## zinc-blende AlAs
PBE results
mean atomic volume: 23.6 Å³/atom
observed: volume 22.67 Å³/atom (diffraction)

## PbGe (#166)
LDA results
mean atomic volume: 25.7 Å³/atom

## Cs₂CdF₄ (#139)
PBE results
mean atomic volume: 22.2 Å³/atom

## LaSn4 (Cmcm)
PBEsol results
mean atomic volume: 26.9 Å³/atom

## ZrV3 (Fm-3m)
MACE-MPA-0 (machine-learned potential) results
mean atomic volume: 15.6 Å³/atom

## Y₂AlSi₂ (#71)
r2SCAN results
mean atomic volume: 20.4 Å³/atom
observed: volume 20.17 Å³/atom (diffraction)

## Pb₃Se₂Te (#71)
PBE results
mean atomic volume: 31.7 Å³/atom

## CdAs (#61)
MACE-MPA-0 (machine-learned potential) results
mean atomic volume: 25.1 Å³/atom

## BaSrBiNbO6 (I-4)
PBEsol results
mean atomic volume: 15.0 Å³/atom

## CoPd (Pmmn)
MEAM (force field) results
remark: doubtful: it relaxed to a cell whose proportions differ from the given one's by over 8%
mean atomic volume: 13.0 Å³/atom

## CsKAg₂TiTe₄ (#28)
PET-OMat-S+D3(BJ) (machine-learned potential) results
mean atomic volume: 33.0 Å³/atom

## SnGe₂Se₂Te (#156)
MACE-MPA-0 (machine-learned potential) results
mean atomic volume: 26.9 Å³/atom

## AuCuSn₂ (#187)
PBE results
mean atomic volume: 21.5 Å³/atom

## CaCu5-type GdCo₅
PBEsol results
remark: not the ground state
mean atomic volume: 13.2 Å³/atom
observed: volume 14.12 Å³/atom (diffraction)

## CdMg₂O₃ (#8)
RPBE results
mean atomic volume: 14.3 Å³/atom

## ZrTiCl8 (P2)
LDA results
mean atomic volume: 23.6 Å³/atom

## LiGaO2 (P41212)
PBEsol results
mean atomic volume: 11.2 Å³/atom
observed: LiGaO2 (Pna21): volume 10.75 Å³/atom (diffraction)

## Fe (#225)
EAM (force field) results
mean atomic volume: 11.7 Å³/atom
observed: Fe (Im-3m): volume 11.76 Å³/atom (298 K, diffraction)

## HfTiSi₄ (#22)
PET-OMat-S (machine-learned potential) results
mean atomic volume: 15.3 Å³/atom

## Li₂GeSeS₂ (#9)
PET-MAD-S 1.6 (machine-learned potential) results
mean atomic volume: 21.4 Å³/atom

## PbSi2N4 (Pm)
PBEsol results
mean atomic volume: 12.2 Å³/atom

## CuAg₇Cd₄ (#164)
PBE+D4 results
mean atomic volume: 18.7 Å³/atom

## FeNbTe₃ (#11)
PBE+D3(BJ) results
mean atomic volume: 23.8 Å³/atom

## CsRb₂Sn₃Br₉ (#164)
SevenNet-0 (machine-learned potential) results
mean atomic volume: 40.4 Å³/atom